Nb3 S5 Te1 in P31m, #157 was studied in rev-vdW-DF2, where its ΔE<sub>f</sub> equals -1.05 eV per atom.
Within B3LYP, Be1 Cd3 Se6 Zn2 in P3m1, #156 is found to have a computed smallest direct gap of 2.040 eV.
Within PBEsol, stannite BeCu<sub>2</sub>SnS<sub>4</sub> is found to have a ΔE<sub>f</sub> of -0.54 eV per atom.
Within PET-OMAD-S (machine-learned potential), O8 Pb5 S1 in P2<sub>1</sub>/c, #14 ((001) plane strained biaxially by -2%) is found to have a mean atomic volume of 17.3 Å^3/atom. Measurements on unstrained O8 Pb5 S1 (P21/c) find a volume of 17.52 Å³/atom (diffraction).
Within SevenNet-l3i5 (machine-learned potential), Fe7 Ni2 in P-3m1, #164 is found to have a lowest optical-branch frequency at the BZ center (negative for an imaginary mode) of 99.84 1/cm.
Fe1 In1 Ru1 V1 in F-43m, #216 (constrained to the TaRuFeIn lattice) was studied in LAK (remark: doubtful: the cells may be in different spin or electronic states, so their differences needn't come from the stated change), where its density of states N(E) averaged over approximately E<sub>F</sub> ± 0.2 eV equals 0.912 states/eV per atom.
Pt5Ag3 in Amm2 was studied in r2SCAN, where its cell length a equals 2.775 Å, its length of lattice vector b equals 16.14 Å, its c-axis lattice parameter equals 5.670 Å, its crystal density equals 16.99 g/cc, its mean nearest-neighbour (NN) spacing equals 2.750 Å and its min. Ag–1NN distance equals 2.728 Å.
Within PBEsol, Al3 As1 P2 in C2/c, #15 is found to have a mean atomic volume of 16.7 Å^3/atom.
Within SevenNet-l3i5 (machine-learned potential), MnFe2Co in I4/mmm (remark: without LO-TO splitting) is found to have a highest optical phonon frequency at Γ of 234 1/cm.
Within HSE06, Al2 O5 Si1 in Cmcm, #63 (constrained to the Al<sub>2</sub>TiO<sub>5</sub> lattice) is found to have an effective mass of electrons of 0.37 m_0.
Within r2SCAN+D3(BJ), C<sub>10</sub>H<sub>8</sub>Br<sub>2</sub>Cl<sub>2</sub>N<sub>2</sub>Pt in P-1, #2 (under an applied pressure of 2 GPa) is found to have a computed energy band gap of 2.06 eV.
Al4 Co1 Pt1 Rh2 in R-3m, #166 was studied in PBEsol, where its bulk modulus K equals 201 GPa.
Cl6 Cr1 Mg1 Rb1 in P312, #149 was studied in HLE16, where its magnetic moment per atom equals 0.33 Bohr magnetons per atom.
Within optB88-vdW, Pb1 U1 in P4/mmm, #123 (remark: doubtful: it includes the strain energy of another functional's geometry) is found to have a ΔE<sub>f</sub> of 0.36 eV per atom. Measurements on Pb1 U1 (phase not stated) find a formation enthalpy of -37.6 kJ/mol (298 K).
Within PET-MAD-S 1.6 (machine-learned potential), Cd2 Mg1 Te3 in C222, #21 (ordering with C222 symmetry, 13% of pairs unlike) is found to have a mean atomic volume of 31.0 Å^3/atom.
In2 S1 Se1 in P-3m1, #164 was studied in r2SCAN+D3(BJ), where its mean atomic volume equals 28.0 Å^3/atom.
Within PBEsol, CoPd3 in Cmmm is found to have a density of states N(E) averaged over approximately E<sub>F</sub> ± 0.2 eV of 1.378 states/eV per atom, a Fermi-surface average of v<sub>F</sub> of 2.582 10⁵ m/s, a spin polarization near the Fermi level of -66.95 %, a maximum local spin moment of 2.050 Bohr magnetons and an element-resolved orbital moment for the most magnetic element of 0.129 Bohr magnetons. In experiments on CoPd3 (alloy, Fm-3m), the ordered moment is 2 μB (for Co, neutron diffuse scattering).
Within HSE06, Mn2 S3 Se3 V2 in Pm, #6 is found to have a maximum local spin moment of 4.307 Bohr magnetons.
Hf1 Si1 V1 in P-62m, #189 was studied in LDA (remark: doubtful: it includes the strain energy of another functional's geometry), where its ΔE<sub>f</sub> equals -0.64 eV per atom.
Within PBEsol, Ag2 Ta3 in I4/mmm, #139 is found to have a mean atomic volume of 17.2 Å^3/atom.
Within MS2, Be1 Hg3 Se1 Te3 in Amm2, #38 is found to have a 589 nm reflectivity of 37.48 %, an index of refraction at 589 nm of 3.612, an optical extinction coefficient at a wavelength of 589 nm of 1.356, an index of refraction at 193 nm of 1.599 and an optical extinction coefficient at a wavelength of 193 nm of 2.213.
Within HSE06, TaRh in Pmma is found to have a mean atomic volume of 15.5 Å^3/atom.
LuScNb2Si2 in P21/m was studied in PET-OMAD-S (machine-learned potential), where its mean atomic volume equals 18.6 Å^3/atom.
MoOBr2 in C2/m (at 2 GPa) was studied in r2SCAN+rVV10, where its mean atomic volume equals 20.4 Å^3/atom.
Br2 Cl2 I2 Rb2 Te1 in C2/m, #12 (ε_[010] = -4.5%, uniaxial) was studied in GLLB-SC (remark: doubtful), where its effective mass of electrons equals 0.59 m_0.
Ag2 Ca1 S4 Si1 in Pmn2<sub>1</sub>, #31 ((001) plane strained biaxially by +1.5%) was studied in HSE06, where its computed smallest direct gap equals 3.259 eV and its median energy of optical transitions equals 7.121 eV.
Within r2SCAN, In2 Rh6 Sn1 Ti3 in Immm, #71 is found to have a mean atomic volume of 15.5 Å^3/atom.
Mo8 Ta1 in I4/mmm, #139 (under an applied pressure of 6 GPa) was studied in r2SCAN, where its cell length a equals 9.438 Å, its c-axis lattice parameter equals 3.148 Å, its crystal density equals 11.23 g/cc, its mean nearest-neighbour (NN) spacing equals 2.702 Å, its min. Mo–1NN distance equals 2.677 Å and its longest Mo bond length in the first coordination shell equals 2.749 Å.
Co3 Cr2 Sn2 in R3m, #160 was studied in PET-OMat-S (machine-learned potential), where its bulk modulus K equals 122 GPa.
Within PET-OMat-S (machine-learned potential), Bi3RuMn2O9 in C2/m (remark: without LO-TO splitting) is found to have a highest optical phonon frequency at Γ of 634 1/cm.
Within PBEsol, ZnO2 in Pa-3 (-1.5% uniaxial strain along [111]) is found to have an E<sub>strain</sub> of 1.308 meV per atom and a stress along the uniaxial loading direction (positive for tension) of -2.638 GPa.
As1 Cd1 O1 Y1 in P4/nmm, #129 was studied in TASK, where its computed smallest direct gap equals 2.048 eV.